DFT results

[PBEsol] CrCoBr4 (space group Cmmm), at 6 GPa: atomic volume = 20.4 A^3/atom
[r2SCAN0] TiO2 (space group P42/nmc), on the lattice of ZrO2: theoretical band gap = 4.13 eV [experiment: unstrained TiO2 (anatase, I41/amd): band gap 3.2 eV]
[r2SCAN] β′-AgZn (space group Pm-3m): K0 = 110 GPa
[MACE-MPA-0 (machine-learned potential)] Cu2GaInO4 (space group P-3m1): enthalpy of formation = -1.33 eV per atom
[rVV10] GeS2 (space group Ibam), -2.4% biaxial strain in the (001) plane: orientationally averaged effective hole mass (harmonic average) = 1.415 m_0, E_strained − E_unstrained = 3.390 meV per atom, direction-averaged in-plane stress σip (positive for tension) = -0.946 GPa
[SevenNet-l3i5 (machine-learned potential)] Ni4AuCuSn2 (space group Amm2): K0 = 139 GPa
[PET-OMat-S (machine-learned potential)] VMoC (space group I-4m2): shear modulus (VRH average) = 104.8 GPa, modulus of elasticity (Hill average) = 270.3 GPa, elastic stiffness constant C11 = 469.7 GPa, elastic stiffness constant C12 = 154.3 GPa, elastic stiffness constant C13 = 131.2 GPa, elastic stiffness constant C33 = 252.2 GPa
[PBE] hcp Ir (space group P63/mmc), -2% biaxial strain in the (0001) plane: density of electronic states g(E) within roughly 0.2 eV on either side of the Fermi level = 1.193 states/eV per atom, mean magnitude of the group velocity on the Fermi surface = 5.578 10⁵ m/s, direction-averaged in-plane stress σip (positive for tension) = -13.27 GPa
[PET-OMat-S (machine-learned potential)] MoCo2Ni (space group Pmm2): K0 = 196 GPa
[PET-MAD-S 1.6 (machine-learned potential)] HfTiN2 (space group P-6m2) (remark: without LO-TO splitting): ω_max(Γ) = 680 1/cm
[r2SCAN] FePtCdPb (space group P4mm): total magnetic moment per atom = 0.71 μB per atom
[WC] cubic calcium titanium oxide (space group Pm-3m): enthalpy of formation = -3.17 eV per atom [experiment: CaTiO3 (Pnma): formation enthalpy -1661 kJ/mol (298 K, Kubaschewski's thermochemical tables)]
[GLLB-SC] MgCdTe2 (space group P-4m2): theoretical direct band gap = 2.700 eV
[PBE] BaReO3 (space group Pm-3m), +1.5% biaxial strain in the (111) plane, other dimensions held: density of electronic states g(E) within roughly 0.2 eV on either side of the Fermi level = 0.639 states/eV per atom, E_strained − E_unstrained = 7.456 meV per atom, direction-averaged in-plane stress σip (positive for tension) = 5.948 GPa
[PBE+D3(BJ)] BiSbTe3 (space group Cm), at 1 GPa: unit-cell parameter a = 15.27 Å, unit cell dimension b = 4.252 Å, c-axis length = 9.522 Å, density = 7.685 g/cm^3, mean nearest-neighbour distance = 2.942 Å
[PET-OMAD-S+D3(BJ) (machine-learned potential)] Be2TeS (space group P-4m2): shear modulus (VRH average) = 53.30 GPa, modulus of elasticity (Hill average) = 131.0 GPa, elastic stiffness constant C11 = 173.1 GPa, elastic stiffness constant C12 = 22.13 GPa, elastic stiffness constant C13 = 50.53 GPa, elastic stiffness constant C33 = 132.7 GPa
[RPBE+SOC] Nb3Mo3PtAl (space group R3), +1% uniaxial strain along [0001]: density of electronic states g(E) within roughly 0.2 eV on either side of the Fermi level = 1.210 states/eV per atom
[PET-MAD-S 1.6 (machine-learned potential)] Zr2CN (space group Pmmn): enthalpy of formation = -1.42 eV per atom
[PBEsol] LaYSc2O6 (space group Cm), +1.5% uniaxial strain along [100]: theoretical band gap = 3.33 eV
[PBEsol] SiGe (space group P3m1): atomic volume = 21.4 A^3/atom
[r2SCAN] fluorite-type lutetium dihydride, +0.75% biaxial strain in the (110) plane (remark: without LO-TO splitting): ω_max(Γ) = 1209 1/cm [experiment: unstrained LuH2 (Fm-3m): highest zone-centre phonon 1200 cm⁻¹ (powder, Raman spectroscopy)]
[r2SCAN] BiCrS2Br2 (space group Pmm2), +3.6% uniaxial strain along [010]: theoretical band gap = 0.00 eV
[PBEsol] PtZn (space group P63/mmc): density = 13.09 g/cm^3, mean nearest-neighbour distance = 2.554 Å, unit-cell parameter a = 3.741 Å, c-axis length = 5.452 Å, average Zn-site bond length (6 nearest neighbors) = 2.554 Å
[rSCAN] MoReS2Se2, 2D sheet, +1.5% uniaxial strain in its plane, at right angles to a shortest lattice vector (remark: doubtful): WF = 4.95 eV